{"formula": "Cs₂In₂(Te₄O₁₀)(TeO₃)₂", "sg": "P-1, triclinic", "xc": "HSE06+D3", "computed min. direct gap [eV]": 4.46}
{"formula": "FeB-type titanium monosilicide", "xc": "rev-vdW-DF2", "E_form [eV per atom]": -0.77, "measured": "formation enthalpy = -39.2 kcal/mol (298 K)"}
{"formula": "full-Heusler Fe₂VSn", "xc": "HSE06+D3", "length of lattice vector a [angstrom]": 6.004, "measured": "a = 5.959 Å (diffraction)"}
{"formula": "TiOCl (titanium(III) oxychloride)", "sg": "Pmmn, orthorhombic", "xc": "LAK", "remark": "in its own antiferromagnetic order", "net magnetic moment μ [μ_B/atom]": 0.00}
{"formula": "Mn₂ZnAs₂", "sg": "P-3m1, trigonal", "xc": "LAK", "remark": "in its own antiferromagnetic order", "net magnetic moment μ [μ_B/atom]": 0.00}
{"formula": "K₂CuIn₃Se₆", "sg": "C2/c, monoclinic", "xc": "HSEsol", "computed band-gap energy [eV]": 1.83}
{"formula": "Rb₂Zn₃(SeO₃)₄", "sg": "P2₁/c, monoclinic", "xc": "HSE06+D3", "cell volume per atom [Å³ per atom]": 17.0, "measured": "volume = 17.32 Å³/atom (293 K, diffraction)"}
{"formula": "monoclinic nickel diphosphide", "sg": "C2/c, monoclinic", "xc": "revPBE+D3", "remark": "D3 may have made this false", "length of lattice vector a [angstrom]": 6.131, "b-axis length [angstrom]": 5.564, "cell length c [angstrom]": 5.569, "beta [degrees]": 120.18, "measured": "a = 6.374, b = 5.616, c = 5.629 Å (single crystal, 100 K, single-crystal X-ray diffraction, on the paper's own axes)"}
{"formula": "CaMgSi (calcium magnesium silicide)", "sg": "Pnma, orthorhombic", "xc": "OFR2", "cell volume per atom [Å³ per atom]": 22.4, "measured": "volume = 22.68 Å³/atom (100 K, diffraction)"}
{"formula": "Ni₃TeO₆ (nickel orthotellurate)", "sg": "R3, rhombohedral", "xc": "DFT-PBE", "length of lattice vector a [angstrom]": 5.146, "cell length c [angstrom]": 13.965, "measured": "a = 5.103, c = 13.755 Å (diffraction)"}
{"formula": "La₃LuSe₆", "sg": "Pnnm, orthorhombic", "xc": "HSEsol", "E_form [eV per atom]": -2.27}
{"formula": "C14 Laves phase NbFe₂", "sg": "P6₃/mmc, hexagonal", "xc": "vdW-DF3-opt2", "E_form [eV per atom]": -0.18, "measured": "formation enthalpy = -40.8 kJ/mol, or -0.141 eV/atom (C14 Laves (MgZn2 type), drop solution calorimetry)"}